Calculated properties

Task: estimate the PBE result for a sheet of 1T-HfS2 (P-3m1) (2 layers).
Answer: conduction band minimum below the vacuum level 5.13 eV

Q: What does PBE give for the (10-10) surface of MoN2V (P-3m1) (7.3 Å thick layer)?
A: The work function Φ is 4.43 eV.

Q: What does PBE give for the (010) surface of AuCuIn8 (C222) (17.9 Å thick layer)?
A: The surface energy per unit area is 0.36 J/m².

Task: estimate the r²SCAN result for gallium incorporated on the zinc sublattice in beta-BaP2Zn2 (dopant: Ga, 10%).
Answer: lattice parameter a 4.030 Å, c 13.14 Å, average bond length at the dopant site (4 nearest neighbors) 2.423 Å and relative change in volume per atom 0.341 %

Q: What does LDA give for C2NbSi (P6_3mc) (remark: without LO-TO splitting)?
A: The highest-frequency Γ mode without LO–TO splitting is 724 cm-1.

Task: estimate the LDA result for AuNiSn (I4/mmm) (remark: doubtful: it includes the strain energy of another functional's geometry).
Answer: enthalpy of formation -0.07 eV/atom

Q: What does vdW-DF-cx give for Nb2O8VW (P2/m)?
A: The density of states N(E) averaged over approximately EF ± 0.4 eV is 0.488 states/eV per atom, the spin polarisation in the vicinity of the Fermi level is 26.03 % and the max. atomic spin moment ms is 1.343 μ_B.

Q: What does LDA give for a two-dimensional (2D) nanosheet of γ-GaSe (R3m) (4-layer slab) (remark: doubtful)?
A: The conduction band minimum below the vacuum level is 4.11 eV.
Experiment gives GaSe (phase not stated) an electron affinity of 3.35 eV.

Q: What does HSE06@PBE give for the (100) surface of α-CdO4S (9.9 Å thick layer)?
A: The conduction band minimum below the vacuum level is 4.39 eV.

Task: estimate the PBE+D3 result for the (110) surface of Heusler Cu2InLu (9.3 Å thick layer).
Answer: work function Φ 3.89 eV

Task: estimate the GLLB-SC result for As2PN5 (Cm).
Answer: theoretical E_gap 3.35 eV

Q: What does PBE+D3(BJ) give for nitrogen incorporated on the oxygen sublattice in Cu2O (Pn-3m) (dopant: N, 12.5%)?
A: The theoretical max. energy gap near EF is 0.494 eV and the theoretical E_gap (HOMO-LUMO) is 0.000 eV.
In experiments on undoped Cu2O (Pn-3m), the band gap is 2.0 eV (0 K).

Task: estimate the LDA result for the (010) surface of PtPdGe2 (Pmn21) (17.2 Å film).
Answer: density of states N(E) averaged over approximately EF ± 0.2 eV 0.386 states/eV per atom

Q: What does PBEsol give for the (110) surface of FeNi2 (Pmmm) (4.0 Å thick layer)?
A: The magnetization M is 1.40 μ_B/atom.

Task: estimate the r2SCAN0 result for zinc-blende GaP.
Answer: theoretical max. energy gap near EF 3.095 eV and theoretical E_gap (HOMO-LUMO) 3.095 eV
Experimentally, GaP (F-43m) has a band gap of 2.26 eV (approximate).

Task: estimate the PBE result for the (010) surface of WMo (Cmmm) (11.3 Å film).
Answer: work function Φ 4.61 eV

Q: What does PBEsol give for a neutral Y-on-Sc antisite in YScAlN3 (P3m1) (24-atom cell, from the pure elements) (remark: doubtful: it includes the strain energy of another functional's geometry)?
A: The defect formation enthalpy ΔHf is 0.69 eV.

Task: estimate the optB88-vdW result for a neutral P vacancy (4-fold site) in WP2 (Cmc21) (36-atom cell).
Answer: density of states N(E) averaged over approximately EF ± 0.4 eV 0.324 states/eV per atom

Task: estimate the PBEsol result for the (11-20) surface of wurtzite BN (5.1 Å thick layer).
Answer: theoretical minimum direct band gap 3.837 eV
Measurements on BN (hexagonal (layered), P63/mmc) find a smallest direct gap of 6.42 eV (film, 300 K, photocurrent excitation spectroscopy).

Q: What does PBEsol give for the (001) surface of AsCo2SbSe2 (P2_1) (11.6 Å thick layer)?
A: The theoretical E_gap is 0.17 eV.

Q: What does PBEsol give for the (110) surface of tiemannite (HgSe) (6.6 Å thick layer)?
A: The conduction band minimum below the vacuum level is 4.75 eV.

Q: What does PBEsol give for a sheet of Al2TeSe?
A: The theoretical E_gap is 1.46 eV.

Task: estimate the PET-OMat-S (machine-learned potential) result for the (010) surface of GeNi2Si (Pmn2_1) (5.2 Å thick layer).
Answer: surface energy per unit area 1.50 J/m²

Task: estimate the HSE06 result for a sheet of HfTe2.
Answer: conduction band minimum below the vacuum level 4.63 eV

Task: estimate the PBE+D3(BJ) result for the (001) surface of K2MgH2F2 (I4/mmm) (6.6 Å film).
Answer: ionization energy 3.99 eV

Task: estimate the PBE result for antimony incorporated on the germanium sublattice in β-Ge3N4 (1 in every 12 substituted).
Answer: ΔE_sub 3.31 eV

Q: What does GFN1-xTB (tight binding) give for MoSSe (P3m1) (remark: doubtful: it relaxed to a cell whose proportions differ from the given one's by over 8%)?
A: The theoretical E_gap (HOMO-LUMO) is 0.120 eV.

Task: estimate the vdW-DF-cx result for a two-dimensional (2D) nanosheet of Al2CuS4 (R3m) (2-layer slab).
Answer: density of states N(E) averaged over approximately EF ± 0.2 eV 0.332 states/eV per atom

Task: estimate the PBE result for the (010) surface of GeO4Si (P2_12_12) (7.0 Å thick layer).
Answer: ionization energy 7.21 eV

Q: What does r2SCAN+rVV10 give for the (11-20) surface of Si2Sn (P3m1) (hydrogen-terminated film, 4.1 Å thick)?
A: The theoretical E_gap is 2.24 eV.

Task: estimate the PBE result for the (11-20) surface of hcp Ag (P63/mmc) (4.4 Å film).
Answer: work function Φ 4.26 eV
Experiment gives Ag (fcc, Fm-3m) a work function of 4.3 eV.

Q: What does PBE give for a neutral Si vacancy (site 2 of 5) in CSi7 (Amm2) (32-atom cell)?
A: The average outward movement of the atoms coordinating the defect site is -0.500 Å and the maximum host-atom displacement is 1.698 Å.